Computed values

ThOsH6 (space group R-3m), +1% biaxial strain in the (10-10) plane by r2SCAN+rVV10 → volume per atom 9 Å3/atom
tetragonal Ba<sub>2</sub>V<sub>2</sub>Se<sub>2</sub>OF<sub>2</sub> (space group No. 139), -0.75% [100] uniaxial strain by r2SCAN+D3(BJ) (remark: not the ground state) → volume per atom 19 Å3/atom
Co2AlRu3Cu2 (space group I4mm) by PET-OMat-S (machine-learned potential) → volume per atom 13 Å3/atom
tetragonal ZnHfN<sub>2</sub> (space group No. 141) by AM05 → volume per atom 11 Å3/atom
monoclinic SnSi<sub>4</sub>Ge<sub>2</sub>C (space group No. 6), -1% equibiaxial strain in (001) by r2SCAN meta-GGA → volume per atom 19 Å3/atom
orthorhombic RuPt<sub>2</sub> (space group No. 71) by optB86b-vdW → volume per atom 15 Å3/atom
cubic Ba<sub>3</sub>MgO (space group No. 221), +1% equibiaxial strain in (001) by SOGGA → volume per atom 33 Å3/atom
CoPt2 (space group C2/m) by MACE-MPA-0 (machine-learned potential) → volume per atom 14 Å3/atom
rhombohedral BaLuB<sub>2</sub>O<sub>6</sub> (space group No. 148) by OFR2 → volume per atom 14 Å3/atom
trigonal Li<sub>2</sub>TiF<sub>6</sub> (space group No. 162) by MS2 → volume per atom 10 Å3/atom; vs experimental value: Li2TiF6 (P42/mnm): volume = 10.64 Å³/atom (diffraction)
W2Ru2CuAl3 (space group P4mm) by PET-MAD-S 1.6 (machine-learned potential) → volume per atom 14 Å3/atom
orthorhombic CsK<sub>2</sub>Br<sub>3</sub> (space group No. 71), 6 GPa by rev-vdW-DF2 → volume per atom 32 Å3/atom
tetragonal Tl<sub>2</sub>AsF<sub>5</sub> (space group No. 107) by rSCAN → volume per atom 19 Å3/atom
Sn3Ge8Pb (space group P3m1), -2.25% biaxial strain in the (11-20) plane by MACE-MPA-0 (machine-learned potential) → volume per atom 27 Å3/atom
monoclinic KLu<sub>2</sub>NbO<sub>6</sub> (space group No. 12) by SevenNet-l3i5 (machine-learned potential) → volume per atom 14 Å3/atom
monoclinic C<sub>2</sub>Cl<sub>4</sub>S<sub>2</sub> (space group No. 14) by HSE06+D3(BJ) → volume per atom 22 Å3/atom
monoclinic ordered In<sub>0.5</sub>Ga<sub>0.5</sub>BiS (space group No. 8) by rVV10 → volume per atom 29 Å3/atom
orthorhombic LaPtGa<sub>3</sub> (space group No. 42) by DFT (PBEsol) → volume per atom 20 Å3/atom
trigonal Ba<sub>2</sub>Rh (space group No. 164) by DFT-LDA → volume per atom 38 Å3/atom
orthorhombic TiGe (space group No. 63) by MACE-MPA-0 (machine-learned potential) → volume per atom 16 Å3/atom
tetragonal MgZnAl (space group No. 107) by DFT (PBEsol) → volume per atom 17 Å3/atom
cubic Sr<sub>3</sub>ZnO (space group No. 221) by SCAN → volume per atom 27 Å3/atom
SnWMoS6 (space group Cm), -1% uniaxial strain along [010] by rVV10 → volume per atom 20 Å3/atom
tetragonal ordered ZnS<sub>0.25</sub>Se<sub>0.25</sub>Te<sub>0.5</sub> (space group No. 121) by MACE-MPA-0 (machine-learned potential) → volume per atom 26 Å3/atom
trigonal Sc<sub>2</sub>N (space group No. 164) by r2SCAN meta-GGA → volume per atom 16 Å3/atom
beta-V<sub>2</sub>O<sub>5</sub>, +1.2% equibiaxial strain in (001) by DFT-LDA → volume per atom 11 Å3/atom; vs experimental value: unstrained V2O5 (Pmmn): volume = 12.80 Å³/atom (292 K, diffraction)
trigonal Ga<sub>2</sub>Al<sub>4</sub>P<sub>3</sub>As<sub>3</sub> (space group No. 156) by r2SCAN meta-GGA → volume per atom 22 Å3/atom
Pt2AgCu5 (space group I4/mmm) by PET-OMAD-S (machine-learned potential) → volume per atom 13 Å3/atom
monoclinic NbV<sub>3</sub>Pd<sub>8</sub> (space group No. 12) by r2SCAN meta-GGA → volume per atom 14 Å3/atom
tetragonal Ga<sub>2</sub>Se<sub>2</sub>Te (space group No. 109), -3% [001] uniaxial strain by PET-OMAD-S (machine-learned potential) → volume per atom 28 Å3/atom; vs experimental value: unstrained Ga2Se2Te (I41md): volume = 28.26 Å³/atom (diffraction)
Zr3Ru (space group Immm) by optB86b-vdW → volume per atom 20 Å3/atom
rock-salt MgO, +3.6% equibiaxial strain in (110) by r2SCAN meta-GGA → volume per atom 10 Å3/atom; vs experimental value: unstrained MgO (Fm-3m): volume = 9.44 Å³/atom (diffraction)